Computed values

* tetragonal Na2NiH4 [I4/mmm]: PBEsol bulk modulus 39 GPa
* cubic Cs2NbI6 [Fm-3m], -1.2% equibiaxial strain in (110): PBEsol volume 39.9 Å³ per atom
* monoclinic Zr2Sn3Se10 [C2/m], +0.8% strain applied along the [010] axis: r2SCAN+D3(BJ) theoretical smallest direct gap 0.765 eV
* monoclinic CH6N4O4 [P21/c], at 4 GPa: r2SCAN+D4 volume 7.6 Å³ per atom; vs measured: CH6N4O4 (P21/c) at ambient pressure: volume 9.09 Å³/atom (296 K, diffraction)
* rhombohedral CuAg6 [R-3m], at 10 GPa: r2SCAN volume 15.4 Å³ per atom
* monoclinic CdWSe4 [P2/c]: PET-OMat-S (machine-learned potential) volume 25.7 Å³ per atom
* 87R-SiC [R3m], -1.5% uniaxial strain along [1-100]: r2SCAN volume 10.2 Å³ per atom; vs measured: unstrained SiC (R3m): volume 10.36 Å³/atom (diffraction)
* cubic CuNb [Pm-3m], at the lattice parameters of CuZr: PBEsol (remark: without LO-TO splitting) highest zone-center phonon 105 cm⁻¹
* trigonal WSn2PtTe8 [P3m1]: vdW-DF2 density of states within about 0.4 eV of the Fermi level 0.664 states/eV per atom
* NpCr2Ge2 [I4/mmm]: r2SCAN formation energy -0.20 eV per atom
* Fe2BC [P-6m2], on the lattice of Ru2BC: PBEsol magnetic moment 0.25 μB per atom
* rhombohedral In3GaTeSe3 [R3m], uniaxial strain ∥ [11-20]: -2.4%, transverse dimensions constant: PET-OMat-S+D3(BJ) (machine-learned potential) energy relative to the unstrained cell 3.430 meV/atom, uniaxial stress, positive in tension -1.603 GPa